At the r²SCAN+rVV10 level, Tl4Sn3Se5 (P1) shows a V/N of 30.6 Å³/atom.

At the DFT-PBEsol level, Th2AgSb3 (P-4m2) shows a V/N of 27.6 Å³/atom.

According to DFT-HSE06, HgZn3O4 (C2) has a calculated Eg (direct) of 2.26 eV.

At the DFT-r2SCAN level, rhombohedral barium zirconium tin oxide (BaZr2SnO6) (R3m) shows a V/N of 14.9 Å³/atom.

At the r²SCAN+D4 level, hexagonal tungsten molybdenum selenide (W2MoSe6) (P-62m) shows a conduction-band density of states effective mass of 2.03 m₀, a smallest vertical gap to the next band up among states near the conduction band edge of 0.04 eV, an electron effective mass in the lightest direction of 0.61 m₀, a heaviest principal electron mass of 1.37 m₀, an energy of the next band above the CBM at the same k-point, relative to the CBM of 0.18 eV and a hole density-of-states effective mass of 1.47 m₀.

According to HSE06 (with PBE's spin-orbit coupling added), cubic Mg3 N1 Sb1 (Pm-3m) (gap: HSE06, wavelength: 589, thickness: 500) has a calculated Eg^dir − Eg (with SOC) of 0.15 eV.

At the r²SCAN, of the electrons alone, at long wavelengths level, orthorhombic strontium zirconate (Pnma) shows an index of refraction of 2.061 and a Δn of 0.009.

According to DFT-r2SCAN, normal spinel Mg2TiO4 (Fd-3m) has a modulus of volume elasticity of 167 GPa, a G-modulus of 89 GPa and a Young modulus of 226 GPa. In experiments on it, the bulk modulus is 152 GPa (cubic inverse spinel, ultrasonic measurements).

At the DFT-r2SCAN level, orthorhombic MgGa intermetallic (Pmma) shows a flat-surface solar absorptance of 17 %, a plasmonic figure of merit −ε′/ε″ at 250 nm of 3.27, an optical reflectance for 250 nm light of 83 %, a daylight transmittance at a film thickness of 10 nm of 19 % and a polarization contrast in reflectance at 250 nm of 6 points.

According to Boltzmann equation in r²SCAN, tetragonal neodymium vanadate has a relative coherence contribution to the lattice thermal conductivity at 300 K (BTE, r2SCAN) of 3 %, an orientationally averaged κ_lat at 300 K from r2SCAN of 9.23 W/m-K, a ratio of maximum to minimum directional lattice thermal conductivity at 300 K from the Boltzmann transport equation with the r2SCAN functional of 1.33, a 300 K lattice thermal conductivity (LTC) in the lowest-κ direction from r2SCAN Boltzmann transport calculations of 8.32 W/m-K and a mean relative phonon linewidth at 300 K (r2SCAN) of 1.9 %.

According to DFT-r2SCAN, triclinic B16 Ba7 O31 (P1) has a calculated energy gap of 5.21 eV.

At the DFT-r2SCAN level, Li5MgAlSn (R3m) shows a minimum ħω_p over polarizations of 5.53 eV, a flat-surface solar absorptance of 38 %, a plasmonic figure of merit −ε′/ε″ at 800 nm of 2.24, an optical reflectance for 800 nm light of 76 %, a daylight transmittance at a film thickness of 10 nm of 49 % and a polarization contrast in reflectance at 800 nm of 9 points.

At the optB86b-vdW level, monoclinic Bi1 Cl2 In1 S2 (P2_1/m) shows a calculated energy gap of 1.84 eV.

At the DFT-HSE06 level, tetragonal calcium lead fluoride (CaPbF4) (I4_1/amd) shows a calculated energy gap of 6.09 eV.

At the DFT-r2SCAN level, hexagonal Br1 C1 La2 (P6_3/mmc) shows a mass per unit volume of 6.10 g/cm^3, a decomposition energy ΔEd (compound minus competing phases) of -21 meV per atom, a cohesive energy of 5.31 eV atom⁻¹ and a total density of states (TDOS) at EF of 0.46 per eV per atom.

According to DFT-r2SCAN, SnWO4 (C2/c) has a calculated Kane energy EP of the lowest direct interband transition of 2.28 eV.

According to DFT-HSE06, monoclinic thallium calcium bromide (Tl4CaBr6) (C2/m) has a calculated Eg (direct) of 3.74 eV.

At the r²SCAN+rVV10 level, Lu2Ir2Ga (Immm) shows a majority-minus-minority spin polarisation of the current of 0.0 %, a √⟨v_F²⟩ of 5.29 10⁵ m/s, a smallest principal value of the plasma frequency tensor of 2.97 eV, a resistivity–MFP product of 17.9 10⁻¹⁶ Ω m², a resistivity–mean free path product along the most favorable axis of 10.5 10⁻¹⁶ Ω m² and a ρ × λ (worst-case axis) of 28.2 10⁻¹⁶ Ω m².

According to DFT-HSE06, Pb2OClF (Cmme) has a calculated energy gap of 3.56 eV.

According to PET-MAD, harmonic (on a structure that the potential relaxed and DFT didn't), BaCd2Tl2 (I4/mmm) (element: Ba) has a lowest Γ-point optical phonon frequency from a machine-learned potential (negative if imaginary) of 30 cm⁻¹, a highest Γ-point phonon frequency without LO-TO splitting (machine-learning potential) of 112 cm⁻¹, a lowest cell-doubling zone-boundary phonon frequency (MLIP, imaginary modes shown as negative) of 26 cm⁻¹, a MLIP minimum phonon frequency ω_min (negative if imaginary, otherwise 0) of 0 cm⁻¹, a maximum phonon frequency (machine-learning potential) of 127 cm⁻¹ and a ⟨ωph⟩ (ML potential) of 74 cm⁻¹.

At the r²SCAN+D4 level, trigonal ordered BiSBr0.5Cl0.5 (P3m1) shows a minimum splitting between the top two valence bands near the VBM of 0.15 eV, a hole effective mass in the lightest direction of 1.92 m₀, a mh* along the heaviest direction of 4.97 m₀, a splitting between the top two valence bands at the VBM of 0.27 eV and a mean valence-band hole mass parallel to the layers of 1.92 m₀.

According to DFT-HSE06, β-bismuth oxide has a calculated Eg (direct) of 2.56 eV and a calculated fundamental gap including spin–orbit effects of 2.41 eV. Experimentally, it has a band gap of 2.58 eV (β, tetragonal) and a band gap of 2.58 eV (β, indirect).

At the r²SCAN with independent particles and HSE06's gap, at 589 nm level, monoclinic ScOF (P21/c) (gap: HSE06, wavelength: 589, thickness: 500) shows a real part of the refractive index at 589 nm (provided the direct gap exceeds the photon energy) of 1.84 and a birefringence Δn at 589 nm for a photon energy below the direct gap of 0.114.

At the DFT-r2SCAN level, monoclinic H2 N1 O3 Rb1 S1 (Cm) shows a heat of formation of -1.20 eV atom⁻¹.